Simulation summary

compound  space group  case  theory  volume [Å³ per atom]  expt.
PtCoY₂B  P4/mmm  (110) plane strained biaxially by -1.5%  DFT-PBEsol  17.6  -
RbHgScF6  P312  +1.2% uniaxial strain along [11-20]  DFT-PBEsol  19.2  -
IrY  P6₃/mmc  -  DFT (LDA)  21.4  IrY (Pm-3m): volume 19.65 Å³/atom (diffraction)
YSi₂TaSe₈  I4̄m2  -  MACE-MPA-0 (machine-learned potential)  26.4  -
SnBa₂O₄  Pbam  -  DFT (r2SCAN)  16.9  SnBa2O4 (I4/mmm): volume 16.17 Å³/atom (diffraction)
ordered SnSe₀.₅Te₀.₅  P4/nmm  -  PET-OMat-S (machine-learned potential)  30.4  -
Y₂Se₃  C2/c  -  DFT-PBEsol  27.8  -
Hg₂Cd₃S₄Te  R3m  -  PET-MAD-S 1.6 (machine-learned potential)  27.4  -
BeSr₃N₂O  P4/mmm  -  DFT (r2SCAN)  17.2  -
AgAl5  C2/m  -  MACE-MPA-0 (machine-learned potential)  16.6  -
AlFeMnW  F4̄3m  (001) plane strained biaxially by +2%  hybrid DFT (HSE06)  12.5  -
Cu₄RhCa  F4̄3m  -  DFT (r2SCAN)  14.1  -
GaAl6P7  R3m  -  vdW-DF3-opt2  20.7  -
BiAg₃K₃P  R3m  -  DFT (r2SCAN)  29.4  -
Al₂S₂Se  I4₁md  -  PET-OMAD-S (machine-learned potential)  24.1  -
Ga₂Te₅  I4/m  +2.25% [100] uniaxial strain  HSE12  33.3  -